Calculated properties

Calculations on O4 P1 Ti1 in Cmcm, no. 63 with DFT (r2SCAN) yield a crystal density of 3.688 g/cc, an avg. NN distance r_NN of 1.604 Å, a length of lattice vector a of 5.470 Å, a unit-cell parameter b of 8.035 Å, a c lattice constant of 5.853 Å and a mean bond length between the Ti site and its 6 nearest neighbours of 2.050 Å. Experiment gives it a = 5.298, b = 7.911, c = 6.347 Å (X-ray diffraction, on the paper's own axes).
Calculations on MoCu4Al in Cmmm with DFT (r2SCAN) yield a crystal density of 8.211 g/cc, an avg. NN distance r_NN of 2.544 Å, a length of lattice vector a of 3.701 Å, a unit-cell parameter b of 11.09 Å, a c lattice constant of 3.715 Å and a mean bond length between the Mo site and its 10 nearest neighbours of 2.648 Å.
With hybrid DFT (HSE06), we obtain for Au1 Br3 Na4 in Cmmm, no. 65 a crystal density of 4.026 g/cc, an avg. NN distance r_NN of 2.992 Å, a length of lattice vector a of 8.543 Å, a unit-cell parameter b of 12.06 Å, a c lattice constant of 4.231 Å and a mean bond length between the Na site and its 6 nearest neighbours of 3.010 Å.
Calculations on C3 N2 V6 in C2/m, no. 12 with DFT (r2SCAN) yield a crystal density of 5.868 g/cc, an avg. NN distance r_NN of 1.964 Å, a length of lattice vector a of 5.048 Å, a unit-cell parameter b of 8.775 Å, a c lattice constant of 5.018 Å and a conventional unit-cell parameter β of 109.7 degrees.
With DFT (r2SCAN), we obtain for Rb2Sb2STe2Se in P1 a crystal density of 4.083 g/cc, an avg. NN distance r_NN of 2.817 Å, a length of lattice vector a of 6.781 Å, a unit-cell parameter b of 7.013 Å, a c lattice constant of 7.390 Å and a mean nearest-neighbour (NN) distance of selenium for a coordination number of 2 of 2.704 Å.
With hybrid DFT (HSE06), we obtain for InGa4P4Sb in Cm a crystal density of 4.630 g/cc, an avg. NN distance r_NN of 2.408 Å, a length of lattice vector a of 13.33 Å, a unit-cell parameter b of 4.013 Å, a c lattice constant of 9.832 Å and a conventional unit-cell parameter β of 119.3 degrees.
Calculations on S8 Sn1 Ta2 Ti1 in P-1, no. 2 with r2SCAN+D3(BJ) yield a crystal density of 5.214 g/cc, an avg. NN distance r_NN of 2.464 Å, a length of lattice vector a of 6.758 Å, a unit-cell parameter b of 6.777 Å, a c lattice constant of 7.033 Å and a mean nearest-neighbour (NN) distance of tantalum for a coordination number of 6 of 2.465 Å.
Calculations on SrGe2BrCl5 in Cm with r2SCAN+rVV10 yield a crystal density of 3.305 g/cc, an avg. NN distance r_NN of 2.656 Å, a length of lattice vector a of 16.76 Å, a unit-cell parameter b of 4.098 Å, a c lattice constant of 7.170 Å and a conventional unit-cell parameter β of 90.45 degrees.
With DFT (r2SCAN), we obtain for Al7 Zn2 in P-31m, no. 162 a crystal density of 3.755 g/cc, an avg. NN distance r_NN of 2.791 Å, a length of lattice vector a of 4.895 Å, a c lattice constant of 6.811 Å and a mean bond length between the Zn site and its 12 nearest neighbours of 2.809 Å.
Calculations on Cu1 Rh1 Sc1 Si1 in F-43m, no. 216 with DFT (r2SCAN) yield a crystal density of 7.015 g/cc, an avg. NN distance r_NN of 2.640 Å, a length of lattice vector a of 6.098 Å and a mean bond length between the Si site and its 8 nearest neighbours of 2.640 Å.
With DFT (r2SCAN), we obtain for LiTaOsSn in F-43m a crystal density of 13.07 g/cc, an avg. NN distance r_NN of 2.737 Å, a length of lattice vector a of 6.321 Å and a mean bond length between the Sn site and its 8 nearest neighbours of 2.737 Å.
With hybrid DFT (HSE06), we obtain for Al3 As2 Sb1 Se3 Zn3 in Cm, no. 8 a crystal density of 4.514 g/cc, an avg. NN distance r_NN of 2.462 Å, a length of lattice vector a of 7.085 Å, a unit-cell parameter b of 12.28 Å, a c lattice constant of 7.051 Å and a conventional unit-cell parameter β of 109.5 degrees.
With DFT (r2SCAN), we obtain for Co2 Mn1 Se4 Zn1 in P-42m, no. 111 (remark: doubtful: the cells may be in different spin or electronic states, so their differences needn't come from the stated change) a crystal density of 5.013 g/cc, an avg. NN distance r_NN of 2.492 Å, a length of lattice vector a of 5.667 Å, a c lattice constant of 5.716 Å and a mean nearest-neighbour (NN) distance of cobalt for a coordination number of 4 of 2.480 Å.
With hybrid DFT (HSE06), we obtain for Ga3AlP3N in Pm a crystal density of 4.047 g/cc, an avg. NN distance r_NN of 2.161 Å, a length of lattice vector a of 6.037 Å, a unit-cell parameter b of 3.648 Å, a c lattice constant of 6.393 Å and a conventional unit-cell parameter β of 90.54 degrees.
Calculations on Al1 Mg1 Ni1 Ru1 in F-43m, no. 216 with DFT (r2SCAN) yield a crystal density of 6.653 g/cc, an avg. NN distance r_NN of 2.577 Å, a length of lattice vector a of 5.951 Å and a mean bond length between the Ru site and its 8 nearest neighbours of 2.577 Å.
With DFT (r2SCAN), we obtain for Al3 C3 Ta1 Zr5 in Cm, no. 8 a crystal density of 6.234 g/cc, an avg. NN distance r_NN of 2.410 Å, a length of lattice vector a of 5.667 Å, a unit-cell parameter b of 9.817 Å, a c lattice constant of 7.464 Å and a conventional unit-cell parameter β of 104.7 degrees.
Calculations on C2 Li1 Se2 in C2/m, no. 12 with hybrid DFT (HSE06) yield a crystal density of 2.892 g/cc, an avg. NN distance r_NN of 1.825 Å, a length of lattice vector a of 7.700 Å, a unit-cell parameter b of 11.46 Å, a c lattice constant of 5.027 Å and an average distance from the Se site to its first coordination shell of 1.799 Å.
Calculations on Ge1 Ni2 Si5 Sr2 in Amm2, no. 38 with DFT (r2SCAN) yield a crystal density of 4.843 g/cc, an avg. NN distance r_NN of 2.491 Å, a length of lattice vector a of 5.924 Å, a unit-cell parameter b of 5.933 Å, a c lattice constant of 9.865 Å and a mean nearest-neighbour (NN) distance of silicon for a coordination number of 4 of 2.469 Å.
With DFT (r2SCAN), we obtain for Be1 Hg1 Te4 Zn2 in I-4, no. 82 a crystal density of 6.203 g/cc, an avg. NN distance r_NN of 2.564 Å, a length of lattice vector a of 6.105 Å, a c lattice constant of 12.22 Å and a mean bond length between the Be site and its 4 nearest neighbours of 2.478 Å.
With DFT (r2SCAN), we obtain for gamma′-Ni4N (under biaxial strain of +2.4% in the (001) plane) a crystal density of 7.949 g/cc, an avg. NN distance r_NN of 2.008 Å, a d_min(Ni–first shell) of 1.819 Å, a longest Ni bond length in the first coordination shell of 2.673 Å and a strain perpendicular to the (001) plane of -1.437 %.
With DFT (r2SCAN), we obtain for Cu2 Hg1 Se4 Si1 in I-42m, no. 121 a crystal density of 6.183 g/cc, an avg. NN distance r_NN of 2.382 Å, a length of lattice vector a of 5.758 Å, a c lattice constant of 10.88 Å and a mean bond length between the Se site and its 4 nearest neighbours of 2.457 Å. Experimentally, Cu2 Hg1 Se4 Si1 (wurtz-stannite, Pmn21) has a density of 6.248 g/cm³ (300 K, X-ray).
With DFT (r2SCAN), we obtain for Ga4 In2 P3 Sb3 in P3m1, no. 156 a crystal density of 5.076 g/cc, an avg. NN distance r_NN of 2.502 Å, a length of lattice vector a of 4.199 Å, a c lattice constant of 20.71 Å and a mean bond length between the Sb site and its 4 nearest neighbours of 2.658 Å.
Calculations on Ca2 La1 Zn3 in P4/mmm, no. 123 with DFT (r2SCAN) yield a crystal density of 4.583 g/cc, an avg. NN distance r_NN of 3.179 Å, a length of lattice vector a of 3.656 Å, a c lattice constant of 11.26 Å and an average distance from the Zn site to its first coordination shell of 3.365 Å.
With DFT (r2SCAN), we obtain for CaSrSb in I4/mmm a crystal density of 3.975 g/cc, an avg. NN distance r_NN of 3.233 Å, a length of lattice vector a of 4.918 Å, a c lattice constant of 17.23 Å and a mean bond length between the Sr site and its 12 nearest neighbours of 3.619 Å.
With DFT (r2SCAN), we obtain for Cd2 Mg2 O5 S1 Zn2 in C2, no. 5 a crystal density of 4.917 g/cc, an avg. NN distance r_NN of 2.054 Å, a length of lattice vector a of 4.893 Å, a unit-cell parameter b of 14.63 Å, a c lattice constant of 4.869 Å and a conventional unit-cell parameter β of 90.24 degrees.
Calculations on Au1 Sb1 Sn1 in F-43m, no. 216 with DFT (r2SCAN) yield a crystal density of 9.290 g/cc, an avg. NN distance r_NN of 2.939 Å, a length of lattice vector a of 6.788 Å and a mean bond length between the Sb site and its 4 nearest neighbours of 2.939 Å.
Calculations on O8 Pb3 Si1 in Immm, no. 71 with DFT (r2SCAN) yield a crystal density of 8.700 g/cc, an avg. NN distance r_NN of 1.938 Å, a length of lattice vector a of 6.427 Å, a unit-cell parameter b of 6.767 Å, a c lattice constant of 6.827 Å and a mean bond length between the Pb site and its 6 nearest neighbours of 2.162 Å.
With DFT (r2SCAN), we obtain for Ta2VMo in Fm-3m a crystal density of 13.02 g/cc, an avg. NN distance r_NN of 2.762 Å, a length of lattice vector a of 6.378 Å and a mean bond length between the Ta site and its 8 nearest neighbours of 2.762 Å.
Calculations on Ca1 Cl5 Pd1 in C2/c, no. 15 with DFT (r2SCAN) yield a crystal density of 2.997 g/cc, an avg. NN distance r_NN of 2.423 Å, a length of lattice vector a of 8.943 Å, a unit-cell parameter b of 9.309 Å, a c lattice constant of 9.230 Å and a conventional unit-cell parameter β of 111.0 degrees.
With hybrid DFT (HSE06), we obtain for Li1 Na1 Rb1 Sb1 in R3m, no. 160 a crystal density of 2.759 g/cc, an avg. NN distance r_NN of 3.108 Å, a length of lattice vector a of 5.059 Å, a c lattice constant of 19.32 Å and a mean bond length between the Sb site and its 6 nearest neighbours of 3.003 Å.
With hybrid DFT (HSE06), we obtain for Br5 Mo1 Na2 O1 in I4mm, no. 107 (remark: not the ground state) a crystal density of 2.843 g/cc, an avg. NN distance r_NN of 2.463 Å, a length of lattice vector a of 7.531 Å and a mean bond length between the Na site and its 12 nearest neighbours of 3.894 Å.
Calculations on Ba2SrF6 in Immm with DFT (r2SCAN) yield a crystal density of 4.735 g/cc, an avg. NN distance r_NN of 2.564 Å, a length of lattice vector a of 4.285 Å, a unit-cell parameter b of 6.078 Å, a c lattice constant of 12.83 Å and a mean bond length between the Sr site and its 8 nearest neighbours of 2.548 Å.